Calculated properties

We ran r²SCAN on Cu3AsS4 (space group Pmn21) and found that its volume per atom is 18.1 Å³ per atom. Experimentally, it has a volume of 18.46 Å³/atom (diffraction).